Simulation summary

| formula | symmetry | case | functional | remark | result | expt. |
|---|---|---|---|---|---|---|
| orthorhombic W3Mo3PtAg | No. 47 | - | r2SCAN+SOC | - | cell volume per atom 15.6 A^3/atom | - |
| trigonal ordered W0.5Mo0.5N | No. 156 | under biaxial strain of -0.75% in the (11-20) plane | AM05 | - | DOS within ~0.2 eV of E_F 0.637 states/eV per atom; ΔE vs. the undeformed cell 2.062 meV per atom; mean biaxial stress (tension positive) -3.741 GPa | - |
| B2 ruthenium monoaluminide | No. 221 | uniaxial ε_[110] = +2.4%, ε_⊥ = 0 | PBEsol | - | calculated E_gap 0.00 eV | unstrained RuAl (Pm-3m): band gap 0 eV (metallic, no gap) |
| hexagonal PtSn | - | - | r2SCAN | - | DOS within ~0.2 eV of E_F 0.349 states/eV per atom; mean magnitude of the group velocity on the Fermi surface 10.15 10⁵ m/s | - |
| Sn7Ge2Si7 | P3m1 | - | GFN1-xTB (tight binding) | - | Hill-averaged shear modulus G_H 17.30 GPa; VRH Young's modulus 46.86 GPa; elastic stiffness constant C11 72.37 GPa; elastic stiffness constant C12 31.80 GPa; elastic stiffness constant C13 44.57 GPa; elastic stiffness constant C33 116.9 GPa | - |
| orthorhombic Ge2CSe6 | No. 21 | - | MACE-MPA-0 (machine-learned potential) | doubtful: it relaxed to a cell whose proportions differ from the given one's by over 8% | cell volume per atom 32.9 A^3/atom | - |
| rhombohedral ordered Hf0.5Zr0.5N | No. 166 | - | PBE | - | DOS within ~0.4 eV of E_F 0.305 states/eV per atom | - |
| tetragonal LaCuSbO | No. 129 | - | PBE | - | heat of formation -1.69 eV per atom | - |
| HfZrO4 | Pc | -2% uniaxial strain along [010] | PBE | - | calculated lowest direct band-gap energy E_dir 4.117 eV | - |
| rhombohedral ordered Si0.5Ge0.5 | No. 146 | - | r2SCAN | - | calculated E_gap 0.00 eV | Si0.5Ge0.5 (alloy, amorphous): optical gap 1.45 eV (film, hydrogenated a-Si,Ge:H, about 50 at.% Ge, glow discharge, Tauc plot) |
| trigonal CoZn5O6 | No. 156 | +2% (0001) biaxial strain, out-of-plane dimension fixed | SevenNet-l3i5 (machine-learned potential) | - | ΔE vs. the undeformed cell 8.521 meV per atom; mean biaxial stress (tension positive) 5.278 GPa | - |
| monoclinic SrLuMn4O7 | No. 9 | - | r2SCAN | - | largest local spin magnetic moment μ_spin 4.420 μ_B | - |
| hexagonal MoSeTe | No. 186 | under biaxial strain of -1% in the (0001) plane | PBE+D2 | - | cell volume per atom 22.5 A^3/atom | - |
| ZrSi4CGe4 | R3m | at 3 GPa | LDA | - | cell volume per atom 17.8 A^3/atom | - |
| hexagonal zirconium(III) nitride | No. 194 | -1.5% (0001) biaxial strain, out-of-plane dimension fixed | CHGNet 0.3.0 (machine-learned potential) | - | lowest ω_opt(Γ) (< 0 if imaginary) 111.6 cm^-1 | - |
| hexagonal Zr9Nb | No. 187 | external pressure of 10 GPa | PBEsol | - | calculated E_gap 0.00 eV | - |